Simulation summary

When In$_4$GaP$_2$Sb$_3$ (R3m) is calculated with r2SCAN meta-GGA, the atomic volume is 30.0 Å3/atom.
When MgZn$_2$Se$_3$ (P3m1) is calculated with DFT-LDA, the bulk modulus is 64 GPa.
When La$_4$Ti$_3$O$_{12}$ (R-3) (+2.25% biaxial strain in the (0001) plane, other dimensions held) is calculated with r2SCAN meta-GGA (remark: without LO-TO splitting), the top zone-centre optical mode is 709 1/cm.
When GeSiC$_2$ (P-4m2) (at 4 GPa) is calculated with r2SCAN meta-GGA, the volume strain ε$_V$ is -1.823 %.
We ran SOGGA11 on Ag$_2$PtCuAl$_2$ (C2) (on the lattice of Ir2PtCuAl2) and found that its electronic density of states near the Fermi level (within about 0.2 eV) is 0.270 states/eV per atom.
When Sr$_2$ZnPbS$_4$ (P2/m) is calculated with PET-OMAD-S (machine-learned potential) (remark: without LO-TO splitting), the top zone-centre optical mode is 290 1/cm.
When B4P2AsSb (P-4m2) is calculated with AFQMC, the atomisation energy per atom is 4.742 eV atom⁻¹.
We ran PET-MAD-S 1.6+D3(BJ) (machine-learned potential) on MgV2O6 (C2/m) (+1.6% biaxial strain in the (001) plane, other dimensions held) and found that its energy difference ΔE with respect to the unstrained lattice is 2.557 meV/atom and its mean in-plane normal stress in the tension-positive convention is 1.990 GPa.
When KInS$_2$ (P3m1) is calculated with r2SCAN meta-GGA (remark: doubtful), the reciprocal of the direction-averaged inverse hole effective mass is 0.907 m_e.
We ran AM05 on BaRhO$_6$I (P312) (+6.75% shear strain between [11-20] and [0001]) and found that its direction-averaged optical dielectric constant is 4.955 and its directionally averaged long-wavelength refractive index is 2.226.
When Ba$_4$SnSiTe$_8$ (Pm) is calculated with HSE06 hybrid DFT, the calculated direct band gap is 1.516 eV.
When SrCaCuGa (Amm2) is calculated with AM05, the atomic volume is 27.1 Å3/atom.
We ran DFT (PBEsol) on Cs$_2$Zn$_2$SnTe$_4$ (C2/m) and found that its calculated E$_g$ is 0.41 eV.
Experimentally, NaLuS2 (R-3m) has a volume of 21.69 Å³/atom (300 K, diffraction). When NaLuS$_2$ (R-3m) is calculated with DFT (PBEsol), the atomic volume is 21.1 Å3/atom.
We ran DFT (PBEsol) on Zn$_4$SSe$_3$ (Cm) (-1.5% biaxial strain in the (001) plane) and found that its ε(0) is 9.9.
When TiWVC3 (P3m1) (-1% biaxial strain in the (10-10) plane) is calculated with DFT (PBEsol), the electronic density of states near the Fermi level (within about 0.2 eV) is 0.454 states/eV per atom, the energy difference ΔE with respect to the unstrained lattice is 4.098 meV/atom and the mean in-plane normal stress in the tension-positive convention is -6.886 GPa.
We ran HSE06 hybrid DFT on W$_4$SeTe$_7$ (Cm) (+1.6% uniaxial strain along [001]) and found that its calculated E$_g$ is 1.11 eV.
We ran SevenNet-l3i5+D3(BJ) (machine-learned potential) on Sr4CdS5 (I4/mmm) and found that its bulk modulus is 55 GPa.
We ran HSE06 hybrid DFT on ZnIn$_2$HfO$_6$ (R3) and found that its calculated E$_g$ is 3.79 eV.
When InAlSb2 (R3m) (-0.8% uniaxial strain along [11-20]) is calculated with HSE06 hybrid DFT, the atomic volume is 32.0 Å3/atom.
We ran r2SCAN meta-GGA on Sn$_2$Pb$_3$Si$_3$ (Amm2) and found that its electronic density of states near the Fermi level (within about 0.4 eV) is 0.179 states/eV per atom and its ω$_{max}$(Γ) of the simulation cell is 368.4 1/cm.
We ran r2SCAN meta-GGA on Zr$_8$Pt$_2$AgAu (I4/mmm) and found that its electronic density of states near the Fermi level (within about 0.4 eV) is 0.593 states/eV per atom, its ω$_{max}$(Γ) of the simulation cell is 232.7 1/cm and its ΔE$_{mix}$ vs. P4/mmm Zr$_4$PtAg and P4/mmm Zr$_4$PtAu is -1.591 meV/atom.
We ran rVV10 on AlGa$_3$Se$_4$F$_4$ (P3m1) and found that its formation energy per atom is -1.54 eV atom⁻¹.
We ran rev-vdW-DF2 on LuPt (Cmcm) and found that its electronic density of states near the Fermi level (within about 0.2 eV) is 0.638 states/eV per atom and its mean magnitude of the group velocity on the Fermi surface is 5.046 10⁵ m/s.
We ran DFT (PBEsol) on SrCaO2 (P4/mmm) and found that its minimum optical phonon frequency ω$_{min}$ at the Γ point (imaginary modes negative) is 132.7 1/cm, its directionally averaged lattice thermal conductivity κ$_L$ at room temperature is 6.133 W/(m K), its lattice thermal conductivity perpendicular to the c axis at room temperature is 6.223 W/(m K) and its κ$_l$,avg (300 K, no isotope scattering) is 6.155 W/(m K).
When Fr$_2$BaSrF$_6$ (Fm-3m) is calculated with DFT (PBEsol), the atomic volume is 23.4 Å3/atom.
When TiSi$_4$TaC$_6$ (P3m1) is calculated with N12 (remark: doubtful: the average over energy may be far from the value at the Fermi level itself, and can even change the other way), the electronic density of states near the Fermi level (within about 0.4 eV) is 0.177 states/eV per atom.
We ran HSE06 hybrid DFT on Sc$_3$HfN$_4$ (Cmmm) and found that its minimum optical phonon frequency ω$_{min}$ at the Γ point (imaginary modes negative) is 166.5 1/cm.
As measured, unstrained Ag3Sn (Pmmn) has a band gap of 0 eV (a metal, no gap). We ran HSE06 hybrid DFT on orthorhombic Ag$_3$Sn (-1.5% uniaxial strain along [010]) and found that its calculated E$_g$ is 0.00 eV.
We ran optB88-vdW on NbMoRuC (P-6m2) and found that its electronic density of states near the Fermi level (within about 0.2 eV) is 0.649 states/eV per atom.
We ran rev-vdW-DF2 on Mg4ZnCdAs4 (Cm) and found that its calculated direct band gap is 0.440 eV.
When NaLiCdSnTe$_4$ (I-4) is calculated with HSE06 hybrid DFT (remark: doubtful: the cell and its end members may not have kept one structure), the ΔE$_{mix}$ vs. I-4 Na$_2$CdSnTe$_4$ and I-4 Li$_2$CdSnTe$_4$ is -1.323 meV/atom.